Computed values

compound  symmetry  case  method  remark  result  expt.
rhombohedral PtNiCuAl3  R3m  substitutional Zn on the Al site (Zn_Al) (next to 3 Al, 3 Cu, 3 Ni and 1 Pt), on 1 of 12 sublattice sites  r2SCAN  -  lattice constant a 4.023 Å; lattice constant c 20.23 Å; mean distance from the doped site to its 10 nearest neighbours 2.693 Å; change in volume per atom -0.134 %  -
monoclinic Ag2InSn  P2_1/m  (010) surface, t_film = 4.9 Å  r2SCAN  doubtful: it includes the strain energy of another functional's geometry  surface energy 0.51 J/m²  -
orthorhombic In3GaAs2Sb2  Pmm2  -  PBE+D3(BJ)  -  volume 30.7 Å³ per atom  -
tetragonal Ga4AlN5  I-4  (100) surface, t_film = 14.1 Å  PBEsol  -  surface energy 3.50 J/m²  -
tetragonal LiGe  I4_1/amd  (001) surface, t_film = 5.7 Å  PBEsol  -  mean distance to the nearest neighbour 2.728 Å; distance between the film's outermost nuclei 4.319 Å; shortest distance between two atoms 2.658 Å  -
Ruddlesden–Popper LiLaTiO4  -  (100) surface, t_film = 9.4 Å  r2SCAN  -  surface energy 1.02 J/m²  -
C54 titanium digermanide  -  (100) surface, t_film = 7.4 Å  revPBE  -  work function 3.90 eV  -
monoclinic In3Ga2AlP6  Cm  substitutional Pb on the Ga site (Pb_Ga) (site 2 of 2), on 1 of 6 sublattice sites  LDA  doubtful  calculated widest gap near the Fermi level 0.306 eV  -
monoclinic WMoS4  Cm  two-dimensional (2D) nanosheet, 2-layer stack  PBE+D3(BJ)  doubtful  electron affinity 4.18 eV  -
orthorhombic Al5PAs4  Imm2  (100) surface, t_film = 6.0 Å  PBEsol  -  mean distance to the nearest neighbour 2.411 Å; distance between the film's outermost nuclei 4.498 Å; shortest distance between two atoms 2.331 Å  -
monoclinic Ni2GeSi  P2_1/m  (010) surface, t_film = 5.1 Å  PET-OMat-S (machine-learned potential)  -  surface energy 1.46 J/m²  -
tetragonal In2AgSn  P4/mmm  -  PBE  -  volume 24.5 Å³ per atom  -
orthorhombic GeZrO4  Cmmm  -  MACE-MPA-0 (machine-learned potential)  -  volume 11.5 Å³ per atom  GeZrO4 (I41/a): volume = 10.41 Å³/atom (diffraction)
rhombohedral GeSb2SeTe3  R3m  -  rev-vdW-DF2  -  lowest optical phonon at the zone centre (negative if imaginary) 40.04 cm⁻¹  -
tetragonal CdInGaSe4  I-4  -  PBE  -  hole mass (harmonic mean over directions) 0.313 m_e; shear modulus (Hill average) 16.53 GPa; Young's modulus (Hill average) 41.41 GPa; elastic constant C11 41.09 GPa; elastic constant C12 21.51 GPa; elastic constant C13 20.94 GPa  -
trigonal Ga4Se3S  P3m1  neutral S vacancy (V_S), 32-atom cell, chemical potentials of the pure elements  MACE-MPA-0+D3(BJ) (machine-learned potential)  -  formation energy 3.12 eV  -
orthorhombic PtNiGe2  Pmn2_1  (100) surface, t_film = 3.7 Å  PET-OMat-S (machine-learned potential)  -  surface energy 0.81 J/m²  -
tetragonal Ga3AsSb2  I-4m2  neutral As antisite on the Sb site (As_Sb), 30-atom cell, chemical potentials of the pure elements  PBE  doubtful: it includes the strain energy of another functional's geometry  formation energy -0.59 eV  -
W (wolfram)  -  substitutional Ag (Ag_W), on 1 of 32 sublattice sites  PBEsol  -  density of states within about 0.4 eV of the Fermi level 0.485 states/eV per atom  -
tetragonal TiTa2Nb2N5  I4/mmm  neutral Ta vacancy (V_Ta), supercell of 50 atoms  r2SCAN  -  density of states within about 0.4 eV of the Fermi level 0.370 states/eV per atom  -
NaBiS2 (sodium bismuth disulfide)  -  slab model of the (11-20) surface, thickness ≈ 8 Å, indexed as {110} in the underlying cubic cell, Sb substituted for the outermost Bi  PBE  -  electron affinity 3.06 eV  -
monoclinic Sn2Ge2S3Te  Pm  -  PBEsol  -  mean electron effective mass 0.35 electron masses  -
monoclinic B12Ge2C  Cm  -  PBEsol  -  mean electron effective mass 0.30 electron masses  -
tetragonal Si4C2SnGe  I-4  -  PBEsol  -  shear modulus (Hill average) 80.41 GPa; Young's modulus (Hill average) 197.8 GPa; highest zone-centre vibration of the computed cell 685.4 cm⁻¹; energy of mixing from Si2CGe and Si2CSn in the I-42d structure 23.91 meV/atom; Poisson's ratio (Hill average) 0.230; longitudinal speed of sound in a polycrystal 7.287 km/s  -
trigonal LaYO3 (lanthanum yttriate)  P3m1  (11-20) surface, t_film = 3.8 Å  PBEsol  -  ionization potential 4.43 eV  -
tetragonal RuNiAgAl2  I4mm  substitutional Pd on the Ru site (Pd_Ru), on 1 of 5 sublattice sites  PET-OMAD-S (machine-learned potential)  -  substitution energy -1.24 eV  -
rhombohedral ScAlO3 (scandium orthoaluminate)  R32  substitutional In on the Al site (In_Al), on 1 of 8 sublattice sites  r2SCAN  doubtful: it includes the strain energy of another functional's geometry  substitution energy 3.86 eV  -
tetragonal LiOH (anhydrous lithium hydroxide)  P4/nmm  two-dimensional (2D) nanosheet, 3-layer stack  PBE+D3(BJ)  -  calculated smallest direct gap 3.896 eV  -
MgZn4O5  Cm  neutral O vacancy (site 2 of 5), 30-atom cell  PBE  -  mean outward shift of the defect site's first shell of neighbours -0.097 Å; largest shift of a host atom 0.256 Å  -
monoclinic HfSn2S5Se  Cm  two-dimensional (2D) nanosheet, 2-layer stack  PBE+D3(BJ)  doubtful  electron affinity 5.55 eV  -
monoclinic GeSi2N4  P2_1/m  (010) surface, t_film = 4.4 Å  PBE+D3(BJ)  -  ionization potential 5.90 eV  -
rhombohedral ZnSiTe3  R3m  two-dimensional (2D) nanosheet, 1 monolayer  WC  -  density of states within about 0.2 eV of the Fermi level 0.394 states/eV per atom  -